Computed values

With DFT-PBEsol, we obtain for ordered Hf₀.₂₅Ti₀.₇₅O₂ (Cm, No. 8) (+3.6% [001]/[010] shear strain) a ⟨d_NN⟩ of 1.866 Å, a smallest first-neighbour distance of titanium of 1.761 Å and a largest Ti–ligand distance in the first coordination shell of 2.178 Å.
With DFT-PBEsol, we obtain for ordered Hf₀.₄Zr₀.₆N (C2/m, No. 12) a smallest first-neighbour distance of hafnium of 2.213 Å and a largest Hf–ligand distance in the first coordination shell of 2.258 Å.
With PET-OMAD-S (machine-learned potential), we obtain for SnZrN2 (Ima2) a ΔE_f of -0.8 eV/atom.
With DFT-PBEsol, we obtain for AlSb (aluminum antimonide) (F4̄3m, No. 216) (under uniaxial strain of +1% in the [111] direction, other dimensions fixed) a hole effective mass (harmonic mean over directions) of 0.171 mₑ, an energy difference ΔE with respect to the unstrained lattice of 0.897 meV atom⁻¹ and a tension-positive uniaxial stress of 1.012 GPa. When unstrained AlSb (F-43m) is measured, the hole mass is 0.4 m_e (mean value).
With DFT (LDA), we obtain for LiNbO3-type magnesium metasilicate (-1.5% uniaxial deformation along [0001]) a calculated band gap of 5.2 eV. In the lab, unstrained MgSiO3 (enstatite, Pbca) shows a band gap of 8.8 eV (300 K, normal-incidence specular reflectance).
With MACE-MPA-0 (machine-learned potential), we obtain for baddeleyite titanium dioxide a volume of 10 Å³/atom. Experimentally, it has a volume of 8.68 Å³/atom (diffraction).
Calculations on AuCsO (Cmcm, No. 63) with DFT-HSE06 yield a calculated band gap of 2.5 eV.
Calculations on nitratine (sodium nitrate) (R3̄c, No. 167) (-2.4% isotropic strain within the (0001) plane) with HSE06@PBE yield a calculated minimum direct band gap of 5.525 eV.
Calculations on MgNb₂O₆ (magnesium niobate) (P2/c, No. 13) with DFT-PBEsol yield a ΔE_f of -2.8 eV/atom. Experimentally, MgNb2O6 (Pbcn) has a formation enthalpy of -2576 kJ/mol (powder, DSC heat of reaction of MgO with Nb2O5).
Calculations on Co₂MoSi₂V (P4̄m2, No. 115) (at 6 GPa) with DFT-PBE (remark: doubtful) yield a density of states N(E) averaged over approximately E_F ± 0.2 eV of 0.926 states/eV per atom.
Calculations on ClINi (R3m, No. 160) (at 1 GPa) with DFT (LDA) yield a softest optical mode frequency at q = 0 (negative if unstable) of 118.3 cm⁻¹.
With MACE-MPA-0 (machine-learned potential), we obtain for MgCd2Zn2Se5 (C2/m) a softest optical mode frequency at q = 0 (negative if unstable) of -65.31 cm⁻¹.
With DFT-PBE, we obtain for a sheet of MgCaCl4 an electron affinity (EA) of 2.7 eV.
Calculations on VW2CN2 (Cm) with DFT-PBE yield a density of states N(E) averaged over approximately E_F ± 0.2 eV of 0.341 states/eV per atom.
With PW91, we obtain for MnFeAl2Sn2 (P-4m2) a magnetization M of 0.4 Bohr magnetons per atom.
With DFT-PBE, we obtain for LiNaNb₂O₆ (R3, No. 146) a volume of 12 Å³/atom.
With PET-OMat-S (machine-learned potential), we obtain for BCIn₃Pt₃ (Amm2, No. 38) a volume of 22 Å³/atom.
Calculations on YMoSi (P4/nmm) with SevenNet-0 (machine-learned potential) yield a ΔE_f of -0.6 eV/atom.
Calculations on PtSi (platinum silicide) (Pnma, No. 62) (at the lattice parameters of NiSi) with DFT-PBEsol (remark: without LO-TO splitting) yield a maximum zone-center phonon frequency (no LO-TO splitting) of 535 cm⁻¹.
With PET-OMat-S+D3(BJ) (machine-learned potential), we obtain for Sn3N4 (I-43d) a ΔE_f of 0.1 eV/atom.
Calculations on EuF₂Hg₂O₂ (P4/mbm, No. 127) with PBE+U yield a largest single-site spin moment (m_max) of 6.670 Bohr magnetons.
With PET-OMat-S (machine-learned potential), we obtain for Cd₂MgS₄Zn (Pm, No. 6) a bulk modulus K of 56 GPa.
Calculations on alarsite (aluminum arsenate) (at the lattice parameters of AlPO₄) with HSE06@PBE yield a calculated band gap of 6.0 eV.
Calculations on BiInS (P3m1, No. 156) with DFT-PBE (remark: doubtful: it includes the strain energy of another functional's geometry) yield a ΔE_f of -0.1 eV/atom.